First-principles data

triclinic SbTeSe3 [P-1], (10-2) facet; r²SCAN+rVV10; γ_surf: 0.18 J/m^2
monoclinic Be2Ge2As3P [C2]; full matrix elements in PBEsol, on HSE06's bands; electron mobility calculated with full electron–phonon matrix elements: 470 cm² V⁻¹ s⁻¹; hole mobility μh (full matrix elements): 850 cm² V⁻¹ s⁻¹
CdGeO3 ilmenite [R-3]; optB86b-vdW; volume per atom: 11.5 Å³ per atom [expt.: CdGeO3 (C2/c): volume = 13.41 Å³/atom (diffraction)]
Rb2SbF5 [Cmcm], gap: HSE06, wavelength: 589, thickness: 500; r²SCAN with independent particles and HSE06's gap, at 589 nm; refractive index n at 589 nm (below the direct band gap): 1.54; birefringence Δn at 589 nm for a photon energy below the direct gap: 0.056
cubic Ti2TaTl [Fm-3m]; r²SCAN; largest atom-resolved magnetic moment: 0.71 μ_B; μ_0M_s: 0.00 T; Fermi-level spin polarization magnitude: 0.00 %; E(lowest non-FM order) − E(FM): -15 meV per magnetic atom
orthorhombic Ca3GaAs3 [Pnma]; r²SCAN; G-modulus: 32 GPa; Young modulus: 80 GPa
orthorhombic Sc3TaN4 [Cmmm]; r²SCAN, with independent particles; k (film, λ = 365 nm): 0.71; thin-film refractive index (n) at λ = 365 nm: 2.31
tetragonal ordered In0.5Al0.5Sb [P-4m2]; HSE06; HSE06 Fermi surface complexity factor for electrons: 1.3; me* (HSE06, lightest direction): 0.10 m₀; largest principal electron effective mass (HSE06): 0.13 m₀; minimum same-k energy spacing from the lowest conduction band to the next near the conduction band minimum in HSE06: 0.25 eV; assured Nv*K* for electrons (HSE06): 0.9; assured electron density-of-states effective mass (HSE06): 0.07 m₀